TaW, (010) thin film, film thickness ~9 Å, {110}-oriented with respect to the parent cubic axes / PBE / unit-cell parameter a: 3.238 angstrom / lattice constant b: 4.539 angstrom / mean distance to the closest neighbouring atom: 2.743 angstrom / out-of-plane distance between the outermost atoms: 6.973 angstrom
Ti2TaVSi4 [Pmm2, #25] / PBE / unit-cell parameter a: 3.518 angstrom / lattice constant b: 7.489 angstrom / lattice parameter c: 4.432 angstrom
TaW2MoS8 [Pmm2, #25], P_S defect (next to 2 Ta and 1 W), 1/16 substitution / r2SCAN+D3(BJ) / unit-cell parameter a: 3.217 angstrom / lattice constant b: 12.24 angstrom / lattice parameter c: 5.563 angstrom / average distance from the dopant site to its 3 nearest neighbors: 2.429 angstrom / change in average atomic volume: 0.083 %
Mg2AlN2I [I-4m2], Co substituting for Mg (4-fold site), 1 in 10 / r²SCAN / unit-cell parameter a: 3.894 angstrom / lattice parameter c: 11.52 angstrom / average distance from the dopant site to its 4 nearest neighbors: 2.055 angstrom / change in average atomic volume: -0.371 %
NiAs-type SnCu / PBEsol / unit-cell parameter a: 4.120 angstrom / lattice parameter c: 4.981 angstrom / volumetric mass density: 8.267 g/cm^3 / mean distance to the closest neighbouring atom: 2.588 angstrom / shortest interatomic contact: 2.490 angstrom; vs measured: a = 4.198, c = 5.096 Å (NiAs type, 298 K)
LaAu [Cmcm, #63], Cu_Au defect, 1-in-12 doping, with -0.5% equibiaxial strain parallel to (001) / PBEsol / unit-cell parameter a: 3.912 angstrom / lattice constant b: 11.31 angstrom / lattice parameter c: 4.761 angstrom / average distance from the dopant site to its 9 nearest neighbors: 3.084 angstrom / change in average atomic volume: -0.549 %
CuGaSTe [I212121, #24], As_S defect, 1/8 substitution / PBE / unit-cell parameter a: 5.718 angstrom / lattice constant b: 5.763 angstrom / lattice parameter c: 11.55 angstrom / average distance from the dopant site to its 4 nearest neighbors: 2.423 angstrom / change in average atomic volume: 0.753 %
NaAgO [F-43m, #216] / PBEsol / unit-cell parameter a: 5.592 angstrom / volumetric mass density: 5.578 g/cm^3 / mean distance to the closest neighbouring atom: 2.421 angstrom / shortest interatomic contact: 2.421 angstrom
SnWTe4 [P-6m2, #187] / rev-vdW-DF2 / unit-cell parameter a: 3.591 angstrom / lattice parameter c: 15.00 angstrom
In5P2As3 [Cm], Hg substituting for In (next to 3 As and 1 P), 1 in 15 / PBE / unit-cell parameter a: 7.447 angstrom / lattice constant b: 21.59 angstrom / lattice parameter c: 4.296 angstrom / average distance from the dopant site to its 4 nearest neighbors: 2.638 angstrom / change in average atomic volume: -0.164 %
Na2CO3 [C2/m] / PBEsol / unit-cell parameter a: 8.851 angstrom / lattice constant b: 5.292 angstrom / lattice parameter c: 6.014 angstrom / lattice parameter β (conventional cell): 102.9 degrees; vs measured: a = 8.92, b = 5.245, c = 6.05 Å (single crystal, 295 K, single-crystal X-ray diffraction, on the paper's own axes)
ordered Ge0.75Si0.25O2 [Cmmm, #65], Sb_Ge defect (site 2 of 2), 1/6 substitution / PBEsol / unit-cell parameter a: 6.306 angstrom / lattice constant b: 6.269 angstrom / lattice parameter c: 5.818 angstrom / average distance from the dopant site to its 6 nearest neighbors: 2.031 angstrom / change in average atomic volume: 5.463 %